When Hf4Ti2SiGeO16 (P-4m2) is calculated with DFT (PBE), the computed lowest direct band-gap energy E_dir is 3.758 eV.

As measured, BP (F-43m) has a smallest direct gap of 4.25 eV (film, photo- and electroreflectance). We ran PW91 on zinc-blende boron phosphide (F-43m) and found that its computed lowest direct band-gap energy E_dir is 3.503 eV.

Experiment gives CdS (sphalerite, F-43m) a band gap of 2.42 eV (298 K). We ran r2SCAN+D3(BJ) on cadmium sulfide (CdS) (P6_3mc) and found that its computed lowest direct band-gap energy E_dir is 1.606 eV.

When Y2Ni2BiSb (R3m) (ε_biax = -3% in the (0001) plane) is calculated with DFT (PBE), the computed lowest direct band-gap energy E_dir is 1.003 eV.

When ordered Sn0.5Si0.5O2 (Cmmm) ((001) biaxial strain, ε_∥ = +2.4%, ε_⊥ = 0) is calculated with hybrid DFT (HSE06), the computed lowest direct band-gap energy E_dir is 3.154 eV.

We ran HSE06@PBE on InAl2PAs2 (Imm2) and found that its computed lowest direct band-gap energy E_dir is 2.022 eV.

In experiments on TlCl (Pm-3m), the smallest direct gap is 3.42 eV. We ran PBEsol0 on B1 thallium chloride and found that its computed lowest direct band-gap energy E_dir is 3.461 eV.

In the lab, unstrained HgGa2S4 (I-4) shows a smallest direct gap of 2.84 eV. We ran DFT (PBEsol) on defect chalcopyrite HgGa2S4 (I-4) (+0.5% biaxial strain in the (001) plane) and found that its computed lowest direct band-gap energy E_dir is 1.610 eV.

We ran PBEsol+D3(BJ) on ordered Cd0.75Zn0.25Se (Pm) and found that its computed lowest direct band-gap energy E_dir is 0.531 eV.

We ran HSEsol on Sr3HfTi2O9 (P4/mmm) and found that its computed lowest direct band-gap energy E_dir is 3.505 eV.

We ran HSEsol on HfSiC2 (P6_3mc) and found that its computed lowest direct band-gap energy E_dir is 1.743 eV.

We ran r2SCANh on GeSn3S5Se3 (Pm) and found that its computed lowest direct band-gap energy E_dir is 1.333 eV.

As measured, LaCuOS (P4/nmm) has a band gap of 3.1 eV (ZrCuSiAs type). We ran HSE06+D3(BJ) on lanthanum copper oxysulfide (LaCuOS) (P4/nmm) and found that its computed lowest direct band-gap energy E_dir is 2.873 eV.

In experiments on GaAs0.5P0.5 (alloy, F-43m), the smallest direct gap is 2.04 eV (polycrystal, 1e+17 carriers per cm³, 300 K, electroreflectance). We ran GW (G0W0@LDA) on CuAu-ordered GaAs0.5P0.5 (ε_biax = -4.5% in the (001) plane) and found that its computed lowest direct band-gap energy E_dir is 1.830 eV.

We ran GW (G0W0@PBE) on Ti3SiO8 (C2/m) (+2% biaxial strain in the (001) plane) and found that its computed lowest direct band-gap energy E_dir is 2.748 eV.

We ran DFT-LDA on HfZr2SnO8 (C222) and found that its computed lowest direct band-gap energy E_dir is 3.971 eV.